Task: estimate the B1WC result for ordered Ge0.25Si0.75 in Pmm2.
Answer: computed widest gap near the Fermi level 0.863 eV and computed gap between filled and empty levels 0.863 eV

Task: estimate the HSE06 hybrid DFT result for Br_O (site 2 of 4) in SiO2 (silicon dioxide) in Cc (1 in 24).
Answer: computed widest gap near the Fermi level 3.674 eV, computed gap between filled and empty levels 2.313 eV, net spin moment of the cell 1 μB and largest spin moment on one atom 0.134 μB
Experiment gives undoped SiO2 (phase not stated) a band gap of 9.0 eV (300 K).

Task: estimate the LAK result for Br_Se in SnCdAg2S2Se2 in C2 (1 in 8) (remark: doubtful).
Answer: computed widest gap near the Fermi level 0.393 eV

Q: What does HSE06 hybrid DFT give for SrSnO3 (strontium stannate) in Imma?
A: The computed widest gap near the Fermi level is 3.418 eV and the computed gap between filled and empty levels is 3.418 eV.
Experimentally, SrSnO3 (orthorhombic perovskite, Pnma) has a band gap of 4.27 eV (indirect).

Task: estimate the HSE06 hybrid DFT result for a substitutional rubidium impurity at the potassium site (site 2 of 3) in K$_3$NaCu$_2$P$_2$ in Pm (1 in every 12 substituted).
Answer: computed widest gap near the Fermi level 1.667 eV and computed gap between filled and empty levels 1.667 eV

Task: estimate the r2SCAN meta-GGA result for Lu_Ca in CdCaC2O6 in R-3 (1 in 4).
Answer: computed widest gap near the Fermi level 3.811 eV and computed gap between filled and empty levels 0.000 eV

Q: What does HISS give for Nb_Si in orthorhombic magnesium silicon nitride in Pna21 (1 in 8)?
A: The computed widest gap near the Fermi level is 2.927 eV, the computed gap between filled and empty levels is 2.650 eV and the net spin moment of the cell is 1 μB.
In experiments on undoped MgSiN2 (Pna21), the band gap is 5.6 eV (X-ray emission and absorption).

Q: What does HSE06 hybrid DFT give for chalcopyrite-type CuPN2?
A: The computed widest gap near the Fermi level is 3.333 eV and the computed gap between filled and empty levels is 3.333 eV.

Task: estimate the mBEEF result for V_Zn⁰ (site 3 of 3) in ordered Cd0.25Zn0.75Se in Cm (32-atom cell).
Answer: computed widest gap near the Fermi level 1.783 eV and computed gap between filled and empty levels 0.000 eV
As measured, Cd0.25Zn0.75Se (alloy, F-43m) has a band gap of 2.46 eV (film, 15 K, photoluminescence).

Task: estimate the HSE06+D3(BJ) result for Sb substituting for Se (next to 3 W) in WMoS2Se2 in P3m1 (12.5% Sb).
Answer: computed widest gap near the Fermi level 0.756 eV and computed gap between filled and empty levels 0.000 eV
Experiment gives WMoS2Se2 (alloy, P63/mmc) an optical gap of 1.74 eV (nanostructure, UV-Vis absorbance).

Task: estimate the r2SCAN meta-GGA result for tavorite FeLiSO4F in P-1.
Answer: computed widest gap near the Fermi level 1.803 eV and computed gap between filled and empty levels 1.137 eV

Task: estimate the AM05 result for N_S in SnPb2STe2 in P-3m1 (1 in 4).
Answer: computed widest gap near the Fermi level 0.234 eV and computed gap between filled and empty levels 0.000 eV

Q: What does HSE06 hybrid DFT give for LuLaCs2S4 in P-3m1?
A: The computed widest gap near the Fermi level is 3.141 eV and the computed gap between filled and empty levels is 3.141 eV.

Task: estimate the r2SCAN meta-GGA result for Sn_Si (site 3 of 3) in δ-strontium metasilicate (1 in 6).
Answer: computed widest gap near the Fermi level 3.756 eV and computed gap between filled and empty levels 3.756 eV

Task: estimate the DD-r2SCANH result for GaInO3 II.
Answer: computed widest gap near the Fermi level 4.170 eV and computed gap between filled and empty levels 4.170 eV
Experiment gives GaInO3 (β-Ga2O3 type, C2/m) a band gap of 3.3 eV (approximate).

Q: What does HSEsol give for Zn2SrK2S4 in C2/m?
A: The computed widest gap near the Fermi level is 3.095 eV and the computed gap between filled and empty levels is 3.095 eV.

Task: estimate the HSE06 hybrid DFT result for Se_S⁰ in ordered HfS0.5Se1.5 in P3m1 (24-atom cell).
Answer: computed widest gap near the Fermi level 1.092 eV and computed gap between filled and empty levels 1.092 eV
In experiments on undoped HfS0.5Se1.5 (alloy, P-3m1), the band gap is 1.35 eV (300 K, optical absorption edge).

Q: What does DFT (PBEsol) give for F_O in IrCa4O6 in R-3c (1 in 24)?
A: The computed widest gap near the Fermi level is 1.963 eV and the computed gap between filled and empty levels is 0.000 eV.

Task: estimate the DFT (PBEsol) result for V_Se⁰ (next to 3 Mg and 1 Mn) in MnMg2BaSe4 in Cmcm (32-atom cell) (remark: doubtful: it relaxed to a cell whose proportions differ from the given one's by over 8%).
Answer: computed widest gap near the Fermi level 0.771 eV and computed gap between filled and empty levels 0.771 eV

Task: estimate the GAM result for Na_Cd in SnAl2CdO6 in R3 (1 in 7) (remark: doubtful: the moment doesn't fit the electron count, so bands are partly filled on this k-mesh).
Answer: computed widest gap near the Fermi level 2.571 eV and computed gap between filled and empty levels 0.000 eV

Task: estimate the M11-L result for Bi_Ga in alpha-gallium(III) oxide (1 in 16).
Answer: computed widest gap near the Fermi level 1.614 eV and computed gap between filled and empty levels 1.614 eV
Experimentally, undoped Ga2O3 (α, corundum, R-3c) has a band gap of 5.1 eV.

Task: estimate the HSE06+D3(BJ) result for V_Sn⁰ (site 5 of 5) in Sn5Mg3O8 in Pm (32-atom cell) (remark: doubtful).
Answer: computed widest gap near the Fermi level 0.620 eV

Q: What does evGW0@r2SCAN give for V_O⁰ (2-fold site) in Al2O3 (aluminum oxide) in Cm (30-atom cell)?
A: The computed widest gap near the Fermi level is 6.646 eV and the computed gap between filled and empty levels is 6.646 eV.
In experiments on undoped Al2O3 (R-3c), the band gap is 9.57 eV (at an unstated temperature, by vacuum ultraviolet spectroscopy).

Task: estimate the HSE06+D3(BJ) result for InSb5Te9 in P3m1.
Answer: computed widest gap near the Fermi level 0.249 eV and computed gap between filled and empty levels 0.249 eV

Q: What does PBEsol+D3 give for V_Zn⁰ (site 2 of 3) in Zn6S5Se in P31m (36-atom cell) (remark: doubtful: the moment doesn't fit the electron count, so bands are partly filled on this k-mesh)?
A: The computed widest gap near the Fermi level is 2.109 eV and the computed gap between filled and empty levels is 0.000 eV.

Q: What does DFT (PBEsol) give for PbLi2GeCl6 in R3?
A: The computed widest gap near the Fermi level is 3.454 eV and the computed gap between filled and empty levels is 3.454 eV.

Task: estimate the HSE06 hybrid DFT result for Bi_Zr in scheelite zirconium germanate (25% Bi).
Answer: computed widest gap near the Fermi level 3.223 eV, computed gap between filled and empty levels 0.349 eV, net spin moment of the cell 1 μB and largest spin moment on one atom 0.198 μB

Task: estimate the DFT-LDA result for Cr_Ca in triclinic CaGe2O5 (1 in 4).
Answer: computed widest gap near the Fermi level 1.506 eV and computed gap between filled and empty levels 0.075 eV

Task: estimate the HSE06 hybrid DFT result for Ag_Te (4-fold site) in Ga2Te5 (digallium pentatelluride) in I4/m (1 in 20).
Answer: computed widest gap near the Fermi level 1.028 eV and computed gap between filled and empty levels 0.000 eV
When Ga2Te5 (I4/m) is measured, the smallest direct gap is 1.36 eV (film, optical absorption corrected for scattering).

Q: What does HSE06 hybrid DFT give for K_Cs (4-fold site) in In2Cs4S5 in P-1 (1 in 16)?
A: The computed widest gap near the Fermi level is 3.275 eV and the computed gap between filled and empty levels is 3.275 eV.

Task: estimate the HSE06 hybrid DFT result for Tc_Mn in a sheet of NiMn2O8 (1 in 6).
Answer: computed widest gap near the Fermi level 3.053 eV, computed gap between filled and empty levels 3.053 eV, net spin moment of the cell 6 μB and largest spin moment on one atom 1.726 μB

Q: What does HSE06 hybrid DFT give for Sb_Te in Zn3BeTe4 in I-42m (1 in 16)?
A: The computed widest gap near the Fermi level is 2.303 eV and the computed gap between filled and empty levels is 0.000 eV.